DFT results

According to DFT (PBE), InGa₂As₃ (space group P6₃mc) has a density of 5.156 g/cm³, a mean distance to the nearest neighbour of 2.523 Å, a lattice constant a of 4.157 Å, a lattice constant c of 20.62 Å and a mean distance from the As site to its 4 nearest neighbours of 2.558 Å. According to DFT (PBE), Ag2YAuCl6 (space group Fm-3m) has a density of 4.054 g/cm³, a mean distance to the nearest neighbour of 2.837 Å, a lattice constant a of 10.54 Å and a mean distance from the Ag site to its 12 nearest neighbours of 3.726 Å. At the DFT (PBEsol) level, CuBiSe₂ (space group P3m1) shows a density of 6.862 g/cm³, a mean distance to the nearest neighbour of 2.506 Å, a lattice constant a of 4.055 Å, a lattice constant c of 7.316 Å and a mean distance from the Se site to its first shell of neighbours of 2.384 Å. At the DFT (PBEsol) level, L21 MnFe₂Al (remark: not the ground state) shows a density of 7.322 g/cm³, a mean distance to the nearest neighbour of 2.425 Å, a lattice constant a of 5.600 Å and a mean distance from the Mn site to its 8 nearest neighbours of 2.425 Å. When MnFe2Al (Fm-3m) is measured, a = 5.84 Å (polycrystal, 295 K, X-ray diffraction). According to DFT (PBEsol), Zr2P (space group P-62m) has a density of 6.534 g/cm³, a mean distance to the nearest neighbour of 2.700 Å, a lattice constant a of 7.095 Å, a lattice constant c of 3.732 Å and a mean distance from the Zr site to its first shell of neighbours of 2.901 Å. According to DFT (PBEsol), Y₂PbTiO₆ (space group R32) has a density of 6.044 g/cm³, a mean distance to the nearest neighbour of 2.031 Å, a lattice constant a of 5.815 Å, a lattice constant c of 14.89 Å and a mean distance from the Ti site to its 3 nearest neighbours of 1.811 Å. At the DFT (PBE) level, Sc₃V₃N₈ (space group P6̄) shows a density of 3.235 g/cm³, a mean distance to the nearest neighbour of 1.831 Å, a lattice constant a of 8.462 Å, a lattice constant c of 3.309 Å and a mean distance from the Sc site to its 4 nearest neighbours of 2.069 Å. According to DFT (PBEsol), YHfCu₂Si₄ (space group P4mm) has a density of 6.547 g/cm³, a mean distance to the nearest neighbour of 2.539 Å, a lattice constant a of 3.721 Å, a lattice constant c of 9.284 Å and a mean distance from the Hf site to its 12 nearest neighbours of 2.804 Å.